Crystal, Space group, System, experimental value, Method, Remark, Result
Hf2 N4 V1 Zr1, Pmmm, -, -, MS1, -, heat of formation -1.61 eV per atom
La4 N5 Zr1, I4/m, -, -, GGA-PBEsol, -, bulk modulus K 144 GPa
Ge1 Mg2 O6 Si1, C2/m, -, -, rigid-ion Morse (force field), -, bulk modulus K 203 GPa
Ti2Co7, C2/m, -, -, GGA-PBEsol, doubtful: it relaxed to a cell whose proportions differ from the given one's by over 8%, heat of formation -0.20 eV per atom
Fe6NiPtN2, P4/mmm, P4/mmm order with 67% unlike pairs, -, SevenNet-l3i5 (machine-learned potential), -, average volume per atom 11.1 A^3/atom
In5AlSb6, Pm, -, -, GGA-PBEsol, -, heat of formation -0.07 eV per atom
Ag1 Cr1 Te2, Cm, -, -, rMS-RPBEl, not the ground state, computed band gap 0.00 eV
C2 Cl2 F1 N1 S1, P2₁2₁2₁, +2.4% equibiaxial strain in (001), -, HSE06+D3, -, computed band gap 5.24 eV
Ge1 La1 Mn1, Pmmn, 90-degree spiral spin configuration, "Ge1 La1 Mn1 (P4/nmm): ordered moment 2.41 μB (for Mn, 280 K, neutron powder diffraction)", r²SCAN, -, DOS within ~0.4 eV of EF 0.612 states/eV per atom; maximum site-projected spin moment 3.894 μ_B
Al1 Mn1, Pm-3m, +1.5% uniaxial deformation along [111], "unstrained Al1 Mn1 (CsCl type, Pm-3m): a = 2.98 Å; unstrained Al1 Mn1 (τ (L1_0), P4/mmm): density 5.2 g/cm³", GGA-PBEsol, -, lattice parameter along the a axis 2.923 angstrom; crystallographic density Dx 5.449 g cm⁻³; mean NN distance 2.521 angstrom; shortest center-to-vertex distance in the Al coordination polyhedron 2.521 angstrom; maximum distance from Al to its first-shell neighbors 2.562 angstrom; mean lateral strain ε_lat -0.331 %
ZrRh, Pm-3m, -, volume 17.89 Å³/atom (diffraction), PET-OMat-S (machine-learned potential), -, average volume per atom 17.9 A^3/atom
Cd1 Ni2 Sc1, Fm-3m, -, -, RPA@r2SCAN, -, heat of formation -0.28 eV per atom
ordered Hf₀.₆₂₅Zr₀.₃₇₅N, P2/m, -, -, GGA-PBEsol, -, average volume per atom 11.5 A^3/atom
As1 Ge1 Ni1 Zr1, P4/nmm, under 4 GPa pressure, -, r²SCAN, -, net magnetization 0.09 Bohr magnetons per atom
kesterite Cu₂HgSnS₄, -, -, "Cu2HgSnS4 (I-42m): band gap 0.83 eV (powder, UV/Vis/NIR diffuse reflectance)", HSE, -, "computed direct gap Eg,dir 0.695 eV"
Cd1 Pb2 Sn1 Te4, Imm2, -, -, GGA-PBEsol, -, heat of formation -0.31 eV per atom
N2 O1 Ta1 Y1, Pmc2₁, -, -, HSE, doubtful, effective mass of electrons 1.02 mₑ
Pd1 Y3, Cmcm, under 6 GPa pressure, -, GGA-PBEsol, -, average volume per atom 24.0 A^3/atom
Cr2 Ir3, I4/mmm, -, -, GGA-PBEsol, -, crystallographic density Dx 17.39 g cm⁻³; mean NN distance 2.569 angstrom; lattice parameter along the a axis 2.662 angstrom; cell parameter along the c axis 18.35 angstrom; average distance from the Ir site to its 12 nearest neighbors 2.659 angstrom
Cd2 Mg1 S6 Zn3, P3m1, +2% equibiaxial strain in (11-20), -, HSE, -, perpendicular strain ε⊥ along the (11-20) normal -1.547 %
Ca1 Pt1 Si3, Cmmm, -, -, TM, -, average volume per atom 18.0 A^3/atom
ZrPt2SSe5, Cm, -, -, r2SCAN+D3(BJ), -, hole eff. mass (directional harmonic avg.) 0.865 mₑ
BaCaNH, P63mc, -, -, HSE, -, "computed direct gap Eg,dir 2.807 eV; hole eff. mass (directional harmonic avg.) 1.802 mₑ"
NiPtTe10, C2/m, +2% biaxial strain in the (001) plane, -, HSE, -, computed band gap 0.00 eV
Al2 As3 B3 Sb2, Imm2, +3% uniaxial deformation along [010], -, HSE, -, DOS within ~0.2 eV of EF 0.039 states/eV per atom
ordered In₂Se₀.₅S₀.₅, R-3m, -, -, HSE, -, DOS within ~0.4 eV of EF 0.290 states/eV per atom
TaNi3, Pm-3m, -, -, GGA-PBEsol, -, bulk modulus K 238 GPa
S1 Zr1, P4/nmm, -2% uniaxial deformation along [100], -, LAK, -, DOS within ~0.2 eV of EF 0.613 states/eV per atom; mean carrier speed at the Fermi energy 4.671 10⁵ m/s
C1 Si1, P3m1, -1% uniaxial deformation along [1-100], "unstrained C1 Si1 (α, P63mc): electron mass 0.6 m_e (averaged effective mass)", r²SCAN, -, effective mass of electrons 0.35 mₑ
C1 Co2 In2 Y2, C2/m, under 5 GPa pressure, -, GGA-PBEsol, -, computed band gap 0.00 eV
ε-Ag₃Sn, Pmmn, -, "band gap 0 eV (a metal, no gap)", HISS, -, computed band gap 0.00 eV
Cr1 Hf1 Na1 Te4, Cm, FM state, -, PBEsol+U, -, maximum site-projected spin moment 3.455 μ_B